First-principles data

compound & space group & case & method & remark & result & measured \\
\hline
SnCuO₂ (tin copper oxide) & Cm, No. 8 & two-dimensional structure, 1 layer & PBE+rVV10L & doubtful: it includes the strain energy of another functional's geometry & cleavage energy 0.41 J/m² & - \\
TaVO₄ (tantalum vanadium oxide) & Cmmm, No. 65 & - & GGA-PBEsol & - & net moment 0.33 μB per atom & - \\
CuRh₂Se₄ (copper rhodium selenide) & I4₁/amd, No. 141 & neutral antisite Rh on the Se sublattice, 28-atom cell & GGA-PBEsol & doubtful & density of states within about 0.4 eV of the Fermi level 0.595 states/eV per atom & - \\
beta-SrSi₂ & - & (110) surface plane, 4.7 Å film & PBE+D4 & - & work function 2.94 eV & - \\
LiAlS₂ (lithium aluminum sulfide) & P3m1, No. 156 & neutral Al vacancy, 36-atom cell, from the pure elements & MACE-MPA-0 (machine-learned potential) & - & defect formation energy 2.77 eV & - \\
MgCd₄ZnTe₆ (magnesium cadmium zinc telluride) & Cm, No. 8 & substitutional Sb impurity at the Cd site (site 4 of 4), 1 in 12 & HSE & - & calculated gap between filled and empty levels 0.963 eV; net spin moment of the cell 1 μB; largest spin moment on one atom 0.331 μB & - \\
Nb-W compound NbW & Cmmm, No. 65 & (010) surface plane, 11.2 Å film & r²SCAN & - & work function 4.68 eV & - \\
rutile HfO2 & P42/mnm & (001) surface, 6.4 Å film & GGA-PBEsol & - & calculated band gap 4.24 eV & bulk HfO2 (phase not stated): band gap = 5.9 eV \\
Ga2TeSe & R3m & sheet, 3 layers & revPBE+D3(BJ) & doubtful & electron affinity 3.71 eV & - \\
GaAlO₃ (gallium aluminum oxide) & R3̄, No. 148 & substitutional Co impurity at the Ga site, 1 in 8 & GGA-PBE & - & net spin moment of the cell 4 μB; largest spin moment on one atom 2.999 μB & - \\
KCu₃S₂ (potassium copper sulfide) & C2/m, No. 12 & - & r²SCAN & - & calculated band gap 0.81 eV & band gap = 1.46 eV (powder, UV-vis absorption) \\
Nb2Cr2CN & P4mm & (110) surface, 4.3 Å film & GGA-PBE & doubtful & density of states within about 0.2 eV of the Fermi level 0.556 states/eV per atom & - \\
Li₄ZnCd₃As₄ (lithium zinc cadmium arsenide) & P4̄3m, No. 215 & - & GGA-PBE & - & shear modulus (Hill average) 29.77 GPa; Young's modulus (Hill average) 73.52 GPa; highest zone-centre vibration of the computed cell 313.0 cm⁻¹; energy of mixing from LiCdAs and LiZnAs in the F-43m structure 4.543 meV/atom; Poisson's ratio (Hill average) 0.235; longitudinal speed of sound in a polycrystal 4.148 km/s & - \\
CuI & P3m1 & sheet, 4 layers & LDA & doubtful & ionization potential 4.98 eV & CuI (F-43m): ionisation energy = 6 eV (photoemission threshold) \\
3R-MoTe₂ & R3m, No. 160 & substitutional Fe impurity at the Mo site, 25% Fe & rev-vdW-DF2 & - & lattice constant a 3.559 Å; lattice constant c 20.68 Å; mean distance from the doped site to its 6 nearest neighbours 2.651 Å; change in volume per atom -1.104 % & - \\
MoN (molybdenum nitride) & P6₃/mmc, No. 194 & substitutional W impurity at the Mo site (site 1 of 2), 25% W & LDA & - & density of states within about 0.4 eV of the Fermi level 0.385 states/eV per atom & - \\